{"compound": "rhombohedral TiTa₂SiC₄", "space_group": "#160", "method": "SevenNet-l3i5 (machine-learned potential)", "isotropic shear modulus μ (Hill approximation) [GPa]": 113.1, "polycrystalline Young's modulus (Hill) [GPa]": 295.7, "elastic stiffness c11 [GPa]": 394.5, "elastic stiffness c12 [GPa]": 172.8, "elastic stiffness c13 [GPa]": 175.9, "elastic stiffness c33 [GPa]": 477.3}
{"compound": "hexagonal CaLa₂Ag₆", "space_group": "#191", "system": "uniaxially strained by -2.4% along [112̄0], zero transverse strain", "method": "r2SCAN meta-GGA", "calculated energy band gap [eV]": 0.00}
{"compound": "CoPt6Sn", "space_group": "P4/mmm", "system": "+2% biaxial strain in the (001) plane, other dimensions held", "method": "PET-OMat-S (machine-learned potential)", "strain energy per atom [meV atom⁻¹]": 15.98, "mean in-plane normal stress in the tension-positive convention [GPa]": 7.730}
{"compound": "trigonal Y₃PBi₂", "space_group": "#164", "method": "DFT (PBEsol)", "atomic volume [Å³ per atom]": 27.2}
{"compound": "orthorhombic CoSbTe", "space_group": "#31", "system": "lattice fixed to that of IrSbTe", "method": "OFR2", "R(589 nm) [%]": 56.60, "refractive index n (λ = 589 nm)": 4.421, "absorption index k at 589 nm": 3.370, "refractive index n (λ = 193 nm)": 1.252, "absorption index k at 193 nm": 1.877}
{"compound": "monoclinic Sr₃MoS₆", "space_group": "#12", "method": "DFT (PBEsol)", "atomic volume [Å³ per atom]": 24.6}
{"compound": "tetragonal Pd₇In", "space_group": "#139", "system": "uniaxial strain ε = -1.5% along [001]", "method": "WC", "density of states within about 0.2 eV of the Fermi energy [states/eV per atom]": 1.280}
{"compound": "monoclinic Rb₄Mn₂O₅", "space_group": "#15", "method": "r2SCAN meta-GGA", "largest atomic spin magnetic moment [Bohr magnetons]": 3.660}
{"compound": "rhombohedral KIBr₂", "space_group": "#166", "method": "HSE06 hybrid DFT", "calculated min. direct gap [eV]": 3.120, "hole eff. mass (directional harmonic avg.) [mₑ]": 2.001}
{"compound": "hexagonal BaCaNH", "space_group": "#186", "method": "HSE06 hybrid DFT", "effective mass of electrons [mₑ]": 2.45}
{"compound": "rhombohedral V₂Mn₃CoSn₂", "space_group": "#160", "method": "r2SCAN+rVV10", "remark": "doubtful: the average over energy may be far from the value at the Fermi level itself, and can even change the other way", "density of states within about 0.2 eV of the Fermi energy [states/eV per atom]": 0.197}
{"compound": "tetragonal V₂Pt₃Zn", "space_group": "#123", "system": "-0.8% (110) biaxial strain", "method": "PET-OMat-S (machine-learned potential)", "atomic volume [Å³ per atom]": 14.3}
{"compound": "monoclinic Rb₂SrZn₂S₄", "space_group": "#12", "method": "DFT (PBEsol)", "atomic volume [Å³ per atom]": 25.8}
{"compound": "monoclinic HfVSnS₆", "space_group": "#8", "method": "PBEsol+DMFT", "maximum long-time d-shell magnetic moment in the paramagnetic phase [Bohr magnetons]": 0.866, "max. d-shell μ_inst [Bohr magnetons]": 1.881, "mass enhancement factor": 1.657}
{"compound": "tetragonal Na₂MnSnSe₄", "space_group": "#82", "system": "uniaxial strain ε = -2.4% along [001]", "method": "r2SCAN meta-GGA", "largest atomic spin magnetic moment [Bohr magnetons]": 4.300}
{"compound": "tetragonal LaNi₂GeSb", "space_group": "#129", "method": "DFT (PBEsol)", "density of states within about 0.2 eV of the Fermi energy [states/eV per atom]": 0.477}
{"compound": "YAgTe2", "space_group": "C2/m", "method": "LAK", "calculated energy band gap [eV]": 1.61}
{"compound": "orthorhombic Fe₂Co₃Pt₂Ni", "space_group": "#25", "method": "PBEsol+DMFT", "maximum long-time d-shell magnetic moment in the paramagnetic phase [Bohr magnetons]": 2.523, "max. d-shell μ_inst [Bohr magnetons]": 2.754}
{"compound": "rhombohedral MgZn₆S₆Se", "space_group": "#160", "method": "r2SCAN meta-GGA", "effective mass of electrons [mₑ]": 0.19}
{"compound": "hexagonal TaW₂", "space_group": "#194", "method": "SevenNet-0 (machine-learned potential)", "atomic volume [Å³ per atom]": 17.4}
{"compound": "tetragonal Ba₂LuWO₆", "space_group": "#123", "method": "r2SCAN meta-GGA", "atomic volume [Å³ per atom]": 14.7}
{"compound": "trigonal W₂VSe₄Te₂", "space_group": "#156", "system": "-1% (0001) biaxial strain", "method": "rVV10", "lattice strain Δd/d0 of the (0001) planes [%]": 0.477}
{"compound": "tetragonal LiZrNiIn", "space_group": "#129", "method": "r2SCAN meta-GGA", "density of states within about 0.4 eV of the Fermi energy [states/eV per atom]": 0.482, "ΔE relative to the F4̄3m configuration [meV atom⁻¹]": 217.7}
{"compound": "monoclinic GaAl₄B₃Sb₈", "space_group": "#8", "method": "SevenNet-0 (machine-learned potential)", "isotropic shear modulus μ (Hill approximation) [GPa]": 17.36, "polycrystalline Young's modulus (Hill) [GPa]": 47.32, "VRH Poisson's ratio": 0.363, "empirical-model Hv [GPa]": 2.622, "isotropic aggregate VP [km/s]": 4.032, "polycrystalline shear wave velocity [km/s]": 1.872}
{"compound": "CSe2", "space_group": "Pnma", "system": "at 8 GPa", "method": "rVV10", "atomic volume [Å³ per atom]": 20.4}
{"compound": "FeNi9Cu2", "space_group": "P4/mmm", "method": "DFT (PBEsol)", "net magnetization [μ_B/atom]": 0.61}
{"compound": "Sc2AlSe", "space_group": "R3m", "method": "MS1", "atomic volume [Å³ per atom]": 21.6}
{"compound": "Ba2SnO2S2", "space_group": "P21/m", "method": "GW (G₀W₀@r2SCAN)", "calculated min. direct gap [eV]": 4.205}
{"compound": "VCoGe", "space_group": "I4mm", "method": "DFT (PBEsol)", "formation energy per atom [eV atom⁻¹]": -0.21}
{"compound": "tetragonal CaV₂O₆", "space_group": "#123", "method": "SevenNet-l3i5 (machine-learned potential)", "remark": "without LO-TO splitting", "maximum zone-center phonon frequency (no LO-TO splitting) [cm-1]": 721, "lab value": "CaV2O6 (C2/m): highest zone-centre phonon = 958 cm⁻¹ (powder, Raman spectroscopy)"}
{"compound": "NbSn3S5Se3", "space_group": "Cm", "system": "at 0.5 GPa", "method": "MS1", "density of states within about 0.4 eV of the Fermi energy [states/eV per atom]": 0.303}
{"compound": "monoclinic NbTe2", "space_group": "C2/m", "method": "WC", "density of states within about 0.2 eV of the Fermi energy [states/eV per atom]": 0.440}